Calculated properties

Formula	Space group	Case	Method	Remark	Result	lab value
BaGe2Rh2	I4/mmm	-	DFT (r2SCAN)	without LO-TO splitting	highest optical phonon frequency at Γ 263 cm⁻¹	-
O3SrZn2	Immm	-	DFT (r2SCAN)	-	specific heat at constant volume at 298 K 0.479 J g⁻¹ K⁻¹	-
CrMo2S4Se2	R3m	evaluated at temperature T = 600 K	r²SCAN+rVV10	-	cutoff frequency for 50% of the phonon heat transport 99 cm⁻¹; cutoff frequency for 90% of the phonon heat transport 167 cm⁻¹	-
In2Si2O7 (indium disilicate)	C2/m	Si(2p3/2) photoemission peak	hybrid DFT (HSE06)	-	EB measured from E_VBM 98.30 eV	-
LuO4S5U4	I4/mmm	-	DFT (r2SCAN)	-	volume 18 Å3/atom	volume = 17.65 Å³/atom (diffraction)
BaIn2P2	P63/mmc	-	r²SCAN+rVV10	-	maximum phonon frequency 309 cm⁻¹; maximum ωLO(Γ) 309 cm⁻¹; phonon band center 163 cm⁻¹; ΘD from the first moment of the phonon DOS 312 K; widest phononic band gap 34 cm⁻¹; ZPVE 30.3 meV per atom	-
Ba2SrS3	P-3m1	holes	HSE06+SOC	-	thermopower S with 1e+18 carriers/cm³ at 900 K 768 μV/K; thermopower S with 1e+19 carriers/cm³ at 900 K 570 μV/K; thermopower S with 1e+20 carriers/cm³ at 900 K 374 μV/K; thermopower S with 1e+21 carriers/cm³ at 900 K 196 μV/K	-
Hf2Pd2InBi	I-42d	holes	HSE06+SOC	-	(S²σ/τ)_max at T = 300 K 14 ×10¹⁰ W/(m K² s); (S²σ/τ)_max at T = 600 K 36 ×10¹⁰ W/(m K² s); (S²σ/τ)_max at T = 900 K 55 ×10¹⁰ W/(m K² s)	-